Calculated properties

Task: estimate the r²SCAN+D3(BJ) result for monoclinic C₅H₁₀N₂O₆ (P2₁) (remark: doubtful: two programs disagree under rVV10).
Answer: lattice constant a 6.503 Å
In the lab, C5H10N2O6 (P21) shows a = 6.641, b = 6.916, c = 9.05 Å (80 K, X-ray diffraction, on the paper's own axes).

Task: estimate the r²SCAN result for tetragonal Pb₃CdSe₄ (I4/mmm) (P = 4 GPa).
Answer: lattice constant a 5.967 Å, lattice constant c 11.78 Å, density 8.315 g/cm³, mean distance to the nearest neighbour 2.880 Å, shortest distance from Pb to its first shell of neighbours 2.944 Å and longest distance from Pb to its first shell of neighbours 3.129 Å

Q: What does r²SCAN give for hexagonal Sc₃CoIn (P6₃/mmc) (-1.6% [1-100] uniaxial strain)?
A: The lattice constant a is 6.826 Å, the lattice constant c is 5.112 Å, the density is 4.914 g/cm³, the mean distance to the nearest neighbour is 2.599 Å, the shortest distance from Co to its first shell of neighbours is 2.443 Å and the longest distance from Co to its first shell of neighbours is 2.556 Å.

Q: What does r²SCAN give for Au6Cu5 (Immm) (remark: doubtful)?
A: The lattice constant a is 4.044 Å and the lattice constant c is 12.03 Å.

Task: estimate the r²SCAN+D3(BJ) result for trigonal Hf₄ZrS₉Te (P3m1) (under biaxial strain of +0.5% in the (0001) plane).
Answer: lattice constant a 3.675 Å, lattice constant c 29.78 Å, density 5.823 g/cm³, mean distance to the nearest neighbour 2.566 Å, shortest distance from S to its first shell of neighbours 2.505 Å and longest distance from S to its first shell of neighbours 2.567 Å

Q: What does r²SCAN give for triclinic MgCdGe₂As₄ (P1)?
A: The lattice constant a is 7.009 Å, the lattice constant b is 7.017 Å, the lattice constant c is 13.35 Å, the density is 4.840 g/cm³ and the mean distance to the nearest neighbour is 2.488 Å.

Task: estimate the r²SCAN result for monoclinic ZrTi₆C₂N₅ (Cm) (-3% [010] uniaxial strain).
Answer: lattice constant a 9.746 Å, lattice constant b 4.186 Å, lattice constant c 6.907 Å, density 5.627 g/cm³, mean distance to the nearest neighbour 2.091 Å and shortest distance from Ti to its first shell of neighbours 2.074 Å

Q: What does HSE06+D3 give for Al3GaS4F4 (P3m1)?
A: The lattice constant a is 7.242 Å, the lattice constant c is 5.163 Å, the density is 2.513 g/cm³ and the mean distance to the nearest neighbour is 1.879 Å.